AMSET without the carriers' screening of phonons (r2SCAN's bands fitted to HSE06's, with spin-orbit coupling) run on AgCu3O2 in Ibam, no. 72, temperature: 900, bands: hse06, carriers: electrons, doping: 19 finished: AMSET-predicted Seebeck coefficient α at 900 K for 10¹⁹ cm⁻³ electron doping = -424 μV/K, peak n-type thermoelectric power factor S²σ at 900 K from AMSET = 8.6 μW/(cm K²), (S²σ)_max along the best-performing axis (n-type, T = 900 K, AMSET) = 9.1 μW/(cm K²), ratio of the maximum n-type power factor along the best axis to the worst-axis power factor at the same carrier concentration (AMSET, 900 K) = 1.2, peak dimensionless figure of merit for electron carriers at 900 K with an assumed phonon thermal conductivity κph = 0.55
r²SCAN run on K5Na2LiSi8 in P21 finished: magnetic moment per atom = 0.0 μ_B/atom
r²SCAN run on pyrochlore Sn2Ta2O7 finished: magnetic moment per atom = 0.0 μ_B/atom
r²SCAN run on FePdP6 in C2/m, no. 12 finished: mass per unit volume = 4.68 g/cc, energy relative to the most stable decomposition products = 24 meV per atom, cohesive energy (E_coh) = 4.02 eV/atom, D(EF) = 0.04 per eV per atom
HSE run on Si2O3Br2 in R3 finished: calculated band gap = 6.1 eV
HSE run on Ti2PoO6 in Pbcn, no. 60 finished: cell volume per atom = 11 Å3/atom
r²SCAN run on CaAu2Si2 in I4/mmm, no. 139 finished: cell volume per atom = 19 Å3/atom; vs experiment: volume 18.70 Å³/atom (diffraction)
r2SCANh, of the electrons alone, at long wavelengths run on La14Ti12O45 in P312 finished: optical index n = 2.287, Δn = 0.086